Calculated properties

When ordered CuIn₀.₅Al₀.₅Se₀.₅S₁.₅ (space group No. 1) is calculated with DFT-LDA (remark: doubtful: it includes the strain energy of another functional's geometry), the E_form is -0.69 eV per atom. When Li₃LuAs₂ (space group No. 164) is calculated with DFT (PBEsol), the lowest zone-center optical phonon frequency (negative if imaginary) is 111.9 cm⁻¹. We ran r2SCAN meta-GGA on ordered KSnTe₀.₅Se₂.₅ (space group No. 1) and found that its average volume per atom is 34.4 Å3/atom. We ran DFT-LDA on ordered K₀.₅Na₀.₅AuSe (space group No. 38) and found that its mean electronic dielectric constant ε∞ is 5.648 and its mean long-wavelength refractive index is 2.377. We ran DFT-LDA on VTa4HfC6 (space group P-3m1) and found that its mean density of states in a window of roughly ±0.4 eV centred on EF is 0.357 states/eV per atom. We ran SevenNet-0 (machine-learned potential) on MnIn (space group No. 191) and found that its average volume per atom is 19.8 Å3/atom. We ran WC on ScYAl₂N₄ (space group No. 10) (remark: doubtful) and found that its electron band mass is 0.35 m₀. When hexagonal TiB₂ (uniaxial ε_[112̄0] = -2.25%, ε⊥ = 0) is calculated with CHGNet 0.3.0 (machine-learned potential), the lowest zone-center optical phonon frequency (negative if imaginary) is 228.5 cm⁻¹. We ran HSE06 hybrid DFT on PbV₂O₆ (space group No. 162) and found that its calculated band gap is 1.29 eV. In the lab, PbV2O6 (Pnma) shows a band gap of 2.6 eV. We ran CHGNet 0.3.0 (machine-learned potential) on L21 ScCu₂In (-1% (001) biaxial strain) and found that its strain energy is 0.044 meV/atom and its average in-plane stress (σxx + σyy)/2 (tensile > 0) is -0.093 GPa. We ran r2SCAN meta-GGA on Ba₂SrAl₂AsP₃ (space group No. 8) and found that its E_form is -1.15 eV per atom. We ran DFT (PBEsol) on zinc blende ZnSe (space group No. 216) (at 2 GPa) and found that its calculated minimum direct energy gap is 1.354 eV. In the lab, ZnSe (F-43m) at ambient pressure shows a band gap of 2.58 eV (298 K). When ordered MgS₀.₅Se₀.₂₅Te₀.₂₅ (space group No. 6) is calculated with PET-OMat-S (machine-learned potential), the bulk modulus B is 45 GPa. When SrMgO₂ (space group No. 152) is calculated with HSE06 hybrid DFT (remark: without LO-TO splitting), the ω_max(Γ) is 656 cm⁻¹. When Ta₂MoN₃ (space group No. 155) (-1% [0001] uniaxial strain) is calculated with PET-MAD-S 1.6 (machine-learned potential), the lowest zone-center optical phonon frequency (negative if imaginary) is 187.0 cm⁻¹. We ran B3PW91 on Sr₂HgO₂Cl₂ (space group No. 12) (-0.5% (001) biaxial strain) and found that its calculated minimum direct energy gap is 5.662 eV.